First-principles data

* VSi2I6 (C2/m): rVV10 E_form -0.55 eV/atom
* ordered Mg0.4Zn0.6S0.8Te0.2 (R3m): optB88-vdW calculated lowest direct bandgap 0.177 eV
* zinc(II) oxide (P42/mmc): HSE softest optical mode frequency at q = 0 (negative if unstable) -36.79 cm^-1
* ordered Cd0.75Zn0.25Se0.5Te0.5 (Amm2): GGA-PBEsol (remark: without LO-TO splitting) highest optical phonon frequency at Γ 180 cm^-1
* ordered Na0.5Li0.5InTe2 (I-4), +4.5% shear deformation between [001] and [100]: PBEsol+D3(BJ) elastic strain energy 1.533 meV/atom, shearing stress 0.335 GPa
* RbTaSe2 (P-6m2): TASK calculated lowest direct bandgap 1.156 eV
* Ti-Ta-W compound TiTa2W3 (Amm2): r²SCAN volume 16.6 A^3/atom
* LuGeS (P4/nmm): rMS-RPBEl E_form -1.24 eV/atom
* scandium palladium germanide (ScPdGe) (P-62m): MS-PBEl electronic DOS in a window of about ±0.2 eV centered on the Fermi energy 0.518 states/eV per atom
* arsenic(III) selenide (P-3m1), under 4 GPa: rev-vdW-DF2 calculated band gap Eg 0.16 eV; vs measured: As2Se3 (amorphous) at ambient pressure: optical gap = 1.76 eV (Tauc plot)
* Mg3Ca (Pm-3m): rMS-RPBEl volume 28.2 A^3/atom
* chalcopyrite LISe: r²SCAN crystallographic density Dx 4.410 g cm⁻³, avg. NN distance rNN 2.566 angstrom, unit cell dimension a 5.992 angstrom, length of lattice vector c 11.73 angstrom, mean distance d_avg of the 4 nearest atoms from the Li site 2.554 angstrom; vs measured: a = 5.807, c = 11.81 Å (powder); LiInSe2 (orthorhombic, Pna21): density = 4.47 g/cm³